When Ti₄MgSiC₂ (P6̄m2) is calculated with r²SCAN, the elastic stiffness constant C33 is 247.6 GPa, the elastic stiffness constant C44 is 54.91 GPa, the ν_VRH is 0.242, the longitudinal sound velocity vl (polycrystalline) is 7.727 km/s, the transverse wave speed cT in a polycrystalline solid is 4.507 km/s and the Debye temperature derived from elastic moduli is 615.5 K. When Fe₅In (P4/mmm) is calculated with BLYP, the density of states within about 0.2 eV of the Fermi energy is 1.063 states/eV per atom, the DOS spin polarization near EF is -18.77 % and the maximum spin magnetic moment on a single atom is 2.454 Bohr magnetons. We ran HSE on K₂MgZrSe₃S (P1) and found that its calculated band-gap energy is 1.7 eV. When Mg₂CrN₃ (C2/c) (in the Mg₂WN₃ lattice) is calculated with HSE, the calculated band-gap energy is 1.1 eV. We ran GGA-PBEsol on PtRuF6 (P312) and found that its atomic volume is 12 Å³ per atom. When Sn₂VSSe₅ (P3m1) is calculated with sX-LDA, the maximum spin magnetic moment on a single atom is 2.160 Bohr magnetons. We ran r²SCAN on CoIn2 (Fddd) (at 10 GPa) and found that its lattice parameter along the a axis is 5.053 Å, its unit cell dimension b is 9.160 Å, its c-axis length is 17.22 Å, its density ρ is 9.621 g/cm^3, its ⟨dNN⟩ is 2.595 Å and its minimum first-shell coordination distance d_min of Co is 2.583 Å. In the lab, CoIn2 (CuMg2 type, Fddd) at ambient pressure shows a density of 8.68 g/cm³. In the lab, CoIn2 (Fddd) shows a = 5.3, b = 9.405, c = 17.858 Å (295 K, X-ray diffraction, on the paper's own axes). When IrRh₃ (Pm3̄m) is calculated with SOGGA, the formation enthalpy is 0.0 eV atom⁻¹. We ran r²SCAN on MgCd₂Sn₂Se₅ (R3̄m) and found that its polycrystalline shear modulus in the Voigt-Reuss-Hill approximation is 28.61 GPa, its Hill Young's modulus EH is 74.37 GPa, its elastic stiffness constant C11 is 98.82 GPa, its elastic stiffness constant C12 is 42.07 GPa and its elastic stiffness constant C13 is 44.73 GPa. We ran r²SCAN on HfTi₂PdNi₃P₄ (Pm) (biaxial ε∥ = -2%, (001) plane) and found that its lattice parameter along the a axis is 6.030 Å, its unit cell dimension b is 3.550 Å, its c-axis length is 7.095 Å, its density ρ is 7.441 g/cm^3, its ⟨dNN⟩ is 2.323 Å and its minimum first-shell coordination distance d_min of Pd is 2.317 Å. We ran PET-OMat-S+D3(BJ) (machine-learned potential) on Hf3Pt2NiGe3 (P3m1) (remark: without LO-TO splitting) and found that its highest-frequency Γ mode without LO–TO splitting is 255 cm⁻¹. We ran HSE on Sr3GeO (Pnma) and found that its calculated lowest direct bandgap is 0.858 eV and its 50th-percentile optical transition energy is 2.853 eV.